DFT results

compound & symmetry & system & functional & remark & result & measured \\
\hline
AsSeBr & P2_1/m, monoclinic & - & rVV10 & - & volume 27.3 Å³/atom & - \\
ZrGaCd2 & I4/mmm & - & r2SCAN & - & energy of formation -0.17 eV/atom & - \\
Mo2Ge & P4/nmm, tetragonal & - & PET-MAD-S 1.6 (machine-learned potential) & - & volume 15.5 Å³/atom & - \\
CsRbCaBr4 & I4mm, tetragonal & - & PET-MAD-S 1.6 (machine-learned potential) & - & elastic constant C44 3.45 GPa; Poisson's ratio (Hill average) 0.309; longitudinal speed of sound in a polycrystal 2.665 km/s; transverse speed of sound in a polycrystal 1.401 km/s; elastic Debye temperature 135.9 K & - \\
YTlSSe & P-6m2, hexagonal & uniaxial [0001] strain of -2.4% & PET-MAD-S 1.6 (machine-learned potential) & - & volume 27.3 Å³/atom & - \\
Cs2CaCd2Se4 & C2/m, monoclinic & biaxially strained by -3% in the (010) plane & DD-r2SCANH & - & calculated smallest direct gap 3.070 eV & - \\
BaY & P6_3/mmc, hexagonal & - & WC & - & volume 39.5 Å³/atom & - \\
HfZrRu2Bi2 & P-4m2, tetragonal & constrained to the HfZrRu2Sb2 lattice & PBEsol & without LO-TO splitting & top optical phonon 211 cm-1 & - \\
CuTaAl6 & P4/mmm & - & EAM (force field) & - & bulk modulus 87 GPa & - \\
MgZnK2F6 & Fm-3m & - & LDA & - & energy of formation -3.15 eV/atom & - \\
Zn4OTe3 & P-43m, cubic & - & LDA & doubtful: it includes the strain energy of another functional's geometry & energy of formation -0.51 eV/atom & - \\
LiAgGa2Se3Te & P1 & on the lattice of LiAgAl2Se3Te & r2SCAN & without LO-TO splitting & top optical phonon 330 cm-1 & - \\
LuCuSe2 & Pnma, orthorhombic & constrained to the ScCuSe2 lattice & TPSSh & - & calculated band gap 1.76 eV & - \\
Cd3MgS4 & Amm2, orthorhombic & - & HSE06 & - & calculated smallest direct gap 2.583 eV & - \\
cobalt monogermanide & Pnma, orthorhombic & biaxially strained by -1% in the (010) plane & PET-OMAD-S (machine-learned potential) & without LO-TO splitting & top optical phonon 302 cm-1 & - \\
strontium hafnate & Imma, orthorhombic & - & PBEsol & - & lowest optical phonon at the zone centre (negative if imaginary) 74.00 cm⁻¹ & - \\
AgAlS2 & P3m1 & - & PBEsol+D3(BJ) & - & volume 17.5 Å³/atom & volume 18.14 Å³/atom (diffraction) \\
TaVMn & Imma, orthorhombic & - & r2SCAN+rVV10 & - & energy of formation -0.15 eV/atom & - \\
SnSi3Ge6 & Cm, monoclinic & - & HSE06 & - & calculated band gap 0.86 eV & - \\
RbNaAg4Au2S4 & C2/m, monoclinic & - & HSE06 & - & mean distance from Rb to its 18 nearest neighbours 3.977 Å; mean distance from Na to its 18 nearest neighbours 3.967 Å & - \\
LiLuNiSn & F-43m, cubic & biaxially strained by -1% in the (001) plane & r2SCAN & - & volume 16.3 Å³/atom & - \\
rutile germania & - & shear strain of +3% between the [001] and [110] directions & r2SCAN+D3(BJ) & - & energy relative to the unstrained cell 4.194 meV/atom; shear stress 4.849 GPa & - \\
TiNb5N3 & Cm, monoclinic & - & r2SCAN & - & phonon-limited resistivity at 300 K 27.3 μΩ cm & - \\
Mo3Si4 & I4/mmm, tetragonal & - & PBEsol & - & density of states within about 0.2 eV of the Fermi level 0.246 states/eV per atom & - \\
Li5Pd & P-62m, hexagonal & constrained to the Mg5Pd lattice & HSE06 & - & lowest optical phonon at the zone centre (negative if imaginary) 68.68 cm⁻¹ & - \\
TiTa2Mn & P4/mmm, tetragonal & - & SevenNet-l3i5 (machine-learned potential) & - & lowest optical phonon at the zone centre (negative if imaginary) 64.06 cm⁻¹ & - \\
Zn2Ni3Si & R-3m, rhombohedral & - & r2SCAN & - & energy of formation -0.29 eV/atom & - \\
GaPSe4 & P-42c, tetragonal & - & PET-OMat-S+D3(BJ) (machine-learned potential) & doubtful: it relaxed to a cell whose proportions differ from the given one's by over 8% & bulk modulus 20 GPa & - \\
CaPd2Sb & R-3m, rhombohedral & - & BEEF-vdW & - & calculated band gap 0.00 eV & - \\
MnCoRhSn & Pmmm, orthorhombic & - & PBEsol & - & net moment 1.21 μB/atom & MnCoRhSn (F-43m): saturation moment per atom 1.208 μB (5 K, SQUID magnetometry) \\
Cs2HgBr & Cmcm, orthorhombic & - & PBEsol & - & shear modulus (Hill average) 3.91 GPa; Young's modulus (Hill average) 10.12 GPa; Poisson's ratio (Hill average) 0.295; longitudinal speed of sound in a polycrystal 1.699 km/s; transverse speed of sound in a polycrystal 0.915 km/s; elastic Debye temperature 83.33 K & - \\
MgRuIrAl & F-43m, cubic & - & PET-OMat-S (machine-learned potential) & - & energy of formation -0.44 eV/atom & - \\